DFT results

GeLaPt in #43
functional: r2SCAN
V/N: 23.1 A^3/atom

Heusler Co2FeGe in #225
functional: SevenNet-0 (machine-learned potential)
V/N: 11.8 A^3/atom

HfTiMo2 in P4/mmm
functional: HSE06
V/N: 17.2 A^3/atom

Al4AsInP4 in #160, -2% uniaxial strain along [1-100]
functional: MACE-MPA-0 (machine-learned potential)
V/N: 22.1 A^3/atom

CoMn2Zn in #99, +1.5% biaxial strain in the (100) plane
functional: HSE06
V/N: 15.6 A^3/atom

TiTa2Pt in Ama2
functional: PET-OMAD-S (machine-learned potential)
V/N: 16.4 A^3/atom

CuMgP2Y in #8
functional: LDA
V/N: 17.9 A^3/atom

CuVO3 in Cmcm
functional: r2SCAN
V/N: 13.8 A^3/atom

Ba2CaCuSr in #123
functional: r²SCAN+SOC
V/N: 48.3 A^3/atom

AsKNa2 in #160
functional: PET-MAD-S 1.6 (machine-learned potential)
V/N: 32.3 A^3/atom

Ge2HfO8Ti in #8
functional: HSE03
V/N: 11.5 A^3/atom

InS in #12
functional: PET-OMAD-S+D3(BJ) (machine-learned potential)
V/N: 24.7 A^3/atom
experimental value: InS (Pnnm): volume = 23.29 Å³/atom (diffraction)

AlTaZn in #129
functional: optB86b-vdW
V/N: 16.5 A^3/atom

rocksalt CaSe
functional: PBEsol
V/N: 25.3 A^3/atom

GaLiPtZr in #216, +1.5% biaxial strain in the (001) plane
functional: SCAN+rVV10
V/N: 15.5 A^3/atom

HgPb3Se4 in #123
functional: r²SCAN+SOC
V/N: 28.0 A^3/atom

As2In3P in #119
functional: LDA
V/N: 26.7 A^3/atom

AlCdIr2 in #65
functional: r2SCAN
V/N: 15.0 A^3/atom

Ba2Ga in #140
functional: PBEsol
V/N: 40.9 A^3/atom

Al4LaTi2 in #139
functional: MACE-MPA-0 (machine-learned potential)
V/N: 19.1 A^3/atom

GeSi in #187
functional: MS1
V/N: 21.4 A^3/atom

ZrAl2Si2 in P-3m1
functional: r²SCAN-L
V/N: 18.0 A^3/atom

Co4Ti3Mn in Im-3m
functional: vdW-DF-cx
V/N: 12.3 A^3/atom

SSe2TeZr2 in #156
functional: BEEF-vdW
V/N: 28.7 A^3/atom